Simulation summary

EAM (force field) run on Ti4W (I4/m) finished: volume = 17.3 Å^3/atom
SevenNet-l3i5 (machine-learned potential) run on tetragonal SrC2, -1.2% isotropic strain within the (110) plane finished: volume = 19.0 Å^3/atom; vs experiment: unstrained SrC2 (I4/mmm): volume 19.09 Å³/atom (diffraction)
SevenNet-l3i5 (machine-learned potential) run on BaPdGa (P-6m2) finished: volume = 28.3 Å^3/atom
r2SCAN meta-GGA run on TaAs (I41md), +1% uniaxial strain parallel to [001] finished: volume = 17.4 Å^3/atom
HSE06 hybrid DFT run on FeGa2Si (P63/mmc) finished: volume = 13.3 Å^3/atom
DFT (PBEsol) run on La2SSeH2 (P-3m1) finished: volume = 18.1 Å^3/atom
r2SCAN meta-GGA run on Cu2CdSnS2Se2 (C2) finished: volume = 22.8 Å^3/atom
MACE-MPA-0 (machine-learned potential) run on TiHf2NbC2 (Pm) finished: volume = 15.1 Å^3/atom
HSE06 hybrid DFT run on Cu2Au2Ag (C2/c), +1.5% isotropic strain within the (001) plane finished: volume = 15.7 Å^3/atom
DFT (PBEsol) run on MgZn2Te3 (Imm2) finished: volume = 29.7 Å^3/atom
PET-MAD-S 1.6 (machine-learned potential) run on Ba6SrCa2Zn3 (Cmm2), +3% isotropic strain within the (001) plane finished: volume = 44.8 Å^3/atom
MACE-MPA-0 (machine-learned potential) run on Ga2AlN2Sb (P3m1) finished: volume = 16.5 Å^3/atom
r2SCAN meta-GGA run on L11 CuNi (R-3m) finished: volume = 10.9 Å^3/atom
r2SCAN meta-GGA run on Ge5C (I-4m2) finished: volume = 18.8 Å^3/atom
revTPSS run on ZnSnO3 (Amm2) finished: volume = 16.9 Å^3/atom
GFN1-xTB (tight binding) run on rock-salt AgCl, +1.6% uniaxial strain parallel to [111] finished: volume = 21.7 Å^3/atom; vs experiment: unstrained AgCl (Fm-3m): volume 21.33 Å³/atom (diffraction)
PET-MAD-S 1.6 (machine-learned potential) run on AgIn2AlF6 (Fm-3m) finished: volume = 15.2 Å^3/atom
SOGGA run on In5P2As3 (C2) finished: volume = 26.8 Å^3/atom
DFT-LDA run on Ta3W3Li4 (Amm2) finished: volume = 15.9 Å^3/atom
rVV10 run on β-V2O5 (P21/m) finished: volume = 11.6 Å^3/atom; vs experiment: V2O5 (Pmmn): volume 12.91 Å³/atom (diffraction)
vdW-DF run on RhF3 (R-3c) finished: volume = 12.4 Å^3/atom; vs experiment: volume 11.64 Å³/atom (diffraction)
MACE-MPA-0+D3(BJ) (machine-learned potential) run on AgMn2InTe4 (I-42m), -1.5% isotropic strain within the (001) plane finished: volume = 31.8 Å^3/atom
PET-OMAD-S (machine-learned potential) run on AlGa3S4Te2 (Cm) finished: volume = 25.1 Å^3/atom
SG4 run on ZrAlN2 (I41/amd) finished: volume = 10.3 Å^3/atom
DFT (PBEsol) run on Hf2TiC3 (I4/mmm) finished: volume = 11.5 Å^3/atom
r²SCAN+SOC run on MgRuIrGe (F-43m) finished: volume = 13.9 Å^3/atom
DFT (PBEsol) run on Rb2Sr2AsSb (P4mm) finished: volume = 41.5 Å^3/atom
DFT (PBEsol) run on BeSiBiSb (Cc) finished: volume = 25.4 Å^3/atom
r²SCAN+D3(BJ) run on orthorhombic MgSiN2 (Pna21) finished: volume = 10.5 Å^3/atom
GFN1-xTB (tight binding) run on SiGe3C4 (P-43m) finished: volume = 12.1 Å^3/atom
r²SCAN+D3(BJ) run on P (P-3m1) finished: volume = 21.2 Å^3/atom; vs experiment: P (Cmce): volume 19.03 Å³/atom (293 K, diffraction)
r2SCAN meta-GGA run on In2Al2PSbAs2 (Pm) finished: volume = 26.3 Å^3/atom